Simulation summary

- VS3 in Cmcm: HSE06+D3(BJ) (remark: not the ground state; doubtful: a missing or small moment may come from starting with too little spin, or none) mean density of states in a window of roughly ±0.2 eV centred on E_F 0.274 states/eV per atom
- Sn2WNbTe8 in Pmm2, orthorhombic: r2SCAN+rVV10 enthalpy of formation -0.08 eV per atom
- MgB4 in Pnma, orthorhombic, (100) in-plane biaxial strain of +2.4%: PBEsol orientationally averaged effective hole mass (harmonic average) 0.366 m0, elastic strain energy 10.56 meV/atom, mean in-plane stress (negative in compression) 7.891 GPa
- Al4Ga4AsPSb6 in Cm, monoclinic, P = 1.5 GPa: r2SCAN average volume per atom 26.7 A^3/atom
- Al2Cu2ZnSe6 in P1, triclinic: PET-OMat-S (machine-learned potential) G_Hill 15.08 GPa, modulus of elasticity (Hill average) 39.96 GPa, ν (Hill average) 0.325, speed of sound (longitudinal, polycrystalline) 3.539 km s⁻¹, polycrystalline shear wave velocity 1.804 km s⁻¹, Debye temperature (elastic) 210.2 K
- Sn4AuPd in P4/mmm, tetragonal: PBEsol enthalpy of formation -0.29 eV per atom
- WNb2TiC4 in R3m, rhombohedral: PBEsol average volume per atom 10.5 A^3/atom
- Ga4Mo3Mn in P4/mmm, tetragonal: PBEsol+DMFT (remark: not the ground state) maximum dynamically screened moment of a d shell in the paramagnetic state 3.103 μ_B, largest instantaneous d-shell magnetic moment 3.340 μ_B
- C26H8F4N4S2 in P2_1/c, monoclinic, P = 1.5 GPa: HSE06+D3 calculated direct gap E_g,dir 0.791 eV, orientationally averaged effective hole mass (harmonic average) 2.657 m0
- PdNiCo2 in P2_1/m, monoclinic: HSE06 calculated E_gap 0.00 eV
- Al3In2As4P in I-4m2, tetragonal: PBEsol enthalpy of formation -0.34 eV per atom
- VTlF6 in R-3, rhombohedral: PBEsol lowest q = 0 optical phonon frequency ν_opt (minus sign if imaginary) 46.92 cm-1
- InCuTe2 in I-42d, tetragonal, (001) in-plane biaxial strain of +1%: HSE06 unit cell dimension a 6.310 Å, lattice parameter c 12.38 Å, mass per unit volume 5.845 g/cm3, average nearest-neighbor distance ⟨d_NN⟩ 2.668 Å, shortest Cu–neighbor distance in the first coordination shell 2.619 Å, longest Cu bond length in the first coordination shell 2.619 Å [measured: unstrained InCuTe2 (I-42d): a = 6.179, c = 12.36 Å; unstrained InCuTe2 (chalcopyrite, I-42d): density 6.1 g/cm³]
- BBr3 in P63/m, at 8 GPa: PBEsol+D3 G_Hill 24.33 GPa, modulus of elasticity (Hill average) 62.84 GPa, elastic stiffness coefficient c11 100.5 GPa, elastic stiffness coefficient c12 30.73 GPa, elastic stiffness coefficient c13 28.55 GPa
- Mo3Ta5N8 in Amm2, orthorhombic: HSE06 mean density of states in a window of roughly ±0.4 eV centred on E_F 0.331 states/eV per atom
- GeSi6C in Amm2, +0.75% uniaxial strain along [001]: optB86b-vdW mean density of states in a window of roughly ±0.2 eV centred on E_F 0.088 states/eV per atom
- HfSiO4 in F-43m, cubic: PBEsol static k value 3.9 [measured: HfSiO4 (I41/amd): static permittivity 9.71 (powder, LCR meter at 1 MHz)]
- MgSe in R3m: r2SCAN average volume per atom 26.2 A^3/atom
- SiPdGe in Pnma, orthorhombic: LDA (remark: doubtful: it includes the strain energy of another functional's geometry) enthalpy of formation -0.18 eV per atom
- UYO4 in I4_1/amd, tetragonal: LDA (VWN) (remark: doubtful) mean density of states in a window of roughly ±0.4 eV centred on E_F 0.838 states/eV per atom, spin polarisation near the Fermi level 73.64 %
- MgGeAs2 in I-42d, tetragonal: PBEsol enthalpy of formation -0.23 eV per atom
- Hf3Sc5N8 in R-3m, rhombohedral: HSE06 calculated E_gap 0.00 eV
- Mg2CoCu3O6 in Pm, spins parallel: LDA (remark: doubtful) average volume per atom 9.0 A^3/atom
- Y4NiGa3 in Imm2, on the lattice of Y4PtGa3: r2SCAN calculated E_gap 0.00 eV
- Al2RuRh4Cr in P4/mmm, tetragonal: SevenNet-l3i5 (machine-learned potential) enthalpy of formation -0.49 eV per atom
- Au3Mo in R-3m, rhombohedral: r2SCAN mass per unit volume 16.83 g/cm3, average nearest-neighbor distance ⟨d_NN⟩ 2.843 Å, unit cell dimension a 2.865 Å, lattice parameter c 28.59 Å, Au-site bond length averaged over the 12 nearest neighbours 2.894 Å
- NaCaTlSn in F-43m: PET-OMat-S (machine-learned potential) (remark: without LO-TO splitting) highest-frequency Γ mode without LO–TO splitting 154 cm-1
- Bi2KRbCs4 in P-6m2, hexagonal: HSE06 calculated E_gap 0.39 eV
- Ni2AgCu5 in Pmm2, -3% uniaxial strain along [100]: HISS average volume per atom 12.1 A^3/atom
- TiAu2Zn in P4/mmm: r2SCAN-L (remark: doubtful: it includes the strain energy of another functional's geometry) enthalpy of formation -0.31 eV per atom
- C28H22O2S4 in P21/c, at 0.5 GPa: r2SCAN+D3(BJ) dilatation ΔV/V -3.919 %
- Fe4CaSb12 skutterudite, ferromagnetic configuration: PBEsol enthalpy of formation -0.22 eV per atom